- anatase TiO2 [I41/amd], -3% biaxial strain in the (100) plane, other dimensions held: SevenNet-l3i5 (machine-learned potential) (remark: without LO-TO splitting) top zone-centre optical mode 654 1/cm; vs observed: unstrained TiO2 (anatase, I41/amd): highest zone-centre phonon 639 cm⁻¹ (powder, Raman)
- antifluorite Li2Te [Fm-3m], at 2 GPa: DFT-r2SCAN (remark: without LO-TO splitting) top zone-centre optical mode 329 1/cm
- wurtzite AlN [P6$_3$mc, No. 186]: DFT (LDA) (remark: without LO-TO splitting) top zone-centre optical mode 731 1/cm; vs observed: AlN (F-43m): highest zone-centre phonon 646 cm⁻¹ (film, infrared spectroscopic ellipsometry)
- NiCuAl2 [P4/mmm], -4.5% biaxial strain in the (110) plane: DFT (LDA) (remark: without LO-TO splitting) top zone-centre optical mode 423 1/cm
- chalcopyrite CuInSe$_2$ [I$\bar{4}$2d, No. 122]: PBE+D4 (remark: without LO-TO splitting) top zone-centre optical mode 220 1/cm; vs observed: highest zone-centre phonon 212 cm⁻¹ (unpolarised far-infrared reflectivity)
- Al2 N1 P1 [P3m1, No. 156]: MACE-MPA-0 (machine-learned potential) (remark: without LO-TO splitting) top zone-centre optical mode 642 1/cm
- O2 Se1 Sr1 Zr1 [P4/mmm, No. 123]: DFT-PBEsol (remark: without LO-TO splitting) top zone-centre optical mode 402 1/cm
- glaserite-type K$_3$NaCr$_2$O$_8$, pressure: 6 GPa: PET-OMAD-S (machine-learned potential) (remark: without LO-TO splitting) top zone-centre optical mode 1001 1/cm; vs observed: K3NaCr2O8 (P-3m1) at ambient pressure: highest zone-centre phonon 943.5 cm⁻¹ (powder, 297 K, infrared absorption)
- B1 CrC: DFT (LDA) (remark: without LO-TO splitting) top zone-centre optical mode 491 1/cm
- C2 Hf1 Ti1 [P4/mmm, No. 123]: DFT-PBE (remark: without LO-TO splitting) top zone-centre optical mode 636 1/cm
- Cd1 N1 Sb1 Si1 [P3m1, No. 156], uniaxial strain ∥ [1$\bar{1}$00]: -0.75%: MACE-MPA-0 (machine-learned potential) (remark: without LO-TO splitting) top zone-centre optical mode 784 1/cm
- GaBP2 [R3m]: PET-OMAD-S (machine-learned potential) (remark: without LO-TO splitting) top zone-centre optical mode 708 1/cm
- cubic perovskite CsCaF$_3$: DFT-PBE (remark: without LO-TO splitting) top zone-centre optical mode 333 1/cm
- HT-LiCoO2, +3% biaxial strain in (0001), no Poisson relaxation: DFT-PBE (remark: without LO-TO splitting) top zone-centre optical mode 538 1/cm; vs observed: unstrained LiCoO2 (rhombohedral layered, R-3m): highest zone-centre phonon 595 cm⁻¹ (Raman spectroscopy)
- As1 Cd3 P1 [Cmme, No. 67]: PET-MAD-S 1.6 (machine-learned potential) (remark: without LO-TO splitting) top zone-centre optical mode 260 1/cm
- Be1 O4 S1 [I$\bar{4}$, No. 82]: MACE-MPA-0 (machine-learned potential) (remark: without LO-TO splitting) top zone-centre optical mode 1066 1/cm